Ga2Al6N6AsP (Cm), uniaxially strained by +2% along [100] by DFT-PBEsol → average volume per atom 13.1 Å^3/atom
Ta2Co (I4/mcm), uniaxially strained by -1.6% along [001] by DFT (r2SCAN) → average volume per atom 15.2 Å^3/atom [measured: unstrained Ta2Co (I4/mcm): volume 15.49 Å³/atom (diffraction)]
ScPb2TaO6 (P21/c) by hybrid DFT (HSE06) → average volume per atom 13.3 Å^3/atom
WMoAuAl5 (Pmm2) by PET-MAD-S 1.6 (machine-learned potential) → average volume per atom 15.1 Å^3/atom
Co4Ag (R-3m) by DFT (r2SCAN) → average volume per atom 12.2 Å^3/atom
CaPt2GaPb (P4/nmm), biaxial ε∥ = -2.4%, (001) plane by DFT (r2SCAN) → average volume per atom 20.8 Å^3/atom
Hf4Fe3Co (Pmmm) by SevenNet-l3i5 (machine-learned potential) → average volume per atom 15.5 Å^3/atom
TiRhAgAl (I-4m2) by hybrid DFT (HSE06) → average volume per atom 15.2 Å^3/atom